Calculated properties

| formula | symmetry | case | theory | remark | result | experiment |
|---|---|---|---|---|---|---|
| EuAuBi | P6_3/mmc, hexagonal | - | DFT-PBEsol | - | maximum site-projected spin moment 6.589 Bohr magnetons | - |
| NiTaF6 | P4/mmm, tetragonal | ordered P4/mmm structure with 67% unlike-atom pairs | DFT-PBEsol | - | calculated density 4.538 g/cm^3; mean nearest-neighbor separation 1.945 angstrom | - |
| SrClI | C2/m, monoclinic | - | r²SCAN+rVV10 | - | reciprocal of the direction-averaged inverse hole effective mass 1.601 m_0 | - |
| TiNbSb | P4/nmm | - | vdW-DF-cx | - | bulk modulus B 147 GPa | - |
| Sc2GeTe | I-42d, tetragonal | - | DFT-r2SCAN | - | calculated density 3.762 g/cm^3; mean nearest-neighbor separation 2.685 angstrom; cell parameter a 6.342 angstrom; unit-cell parameter c 12.74 angstrom; average nearest-neighbor distance at the 4-coordinate Sc site 2.758 angstrom | - |
| YNbO4 | I4_1/amd, tetragonal | - | mBJ | - | computed band gap E_g 4.9 eV | YNbO4 (C2/c): band gap = 4.4 eV (transmittance) |
| W3Ru2Ni | P4/mmm, tetragonal | - | DFT-PBEsol | - | V/N 14 Å³/atom | - |
| RuAg6Pd2 | Immm, orthorhombic | fixed RuPd2Pt6 cell | DFT-PBEsol | doubtful | average DOS within approximately ±0.2 eV of the Fermi level 0.784 states/eV per atom; maximum site-projected spin moment 1.220 Bohr magnetons | - |
| MgZrIrIn | F-43m, cubic | - | DFT-HSE06 | - | heat of formation -0.6 eV atom⁻¹ | - |
| Hf3ScBi2 | P-4m2, tetragonal | - | DFT-r2SCAN | - | V/N 24 Å³/atom | - |
| Pb3ZrTi2O9 | Pm, monoclinic | uniaxial [001] strain of +0.8% | PET-MAD-S 1.6 (machine-learned potential) | - | elastic strain energy 0.391 meV per atom; stress along the uniaxial loading direction (positive for tension) 1.095 GPa | - |
| Co6CuAg | Pmm2, orthorhombic | under 7.5 GPa pressure | DFT-r2SCAN | - | computed band gap E_g 0.0 eV | - |
| D019 Fe3Ga | - | - | DFT (LDA) | - | magnetic moment 1.5 μ_B/atom | - |
| NaLiTiF6 | P312, trigonal | - | OFR2 | doubtful | reciprocal of the direction-averaged inverse hole effective mass 2.375 m_0 | - |
| NaAg3SnTe4 | P-43m, cubic | - | DFT-HSE06 | - | computed band gap E_g 0.4 eV | - |
| CaPbSn2O6 | Fm-3m, cubic | - | DFT-r2SCAN | - | m_e* 0.26 m_0 | - |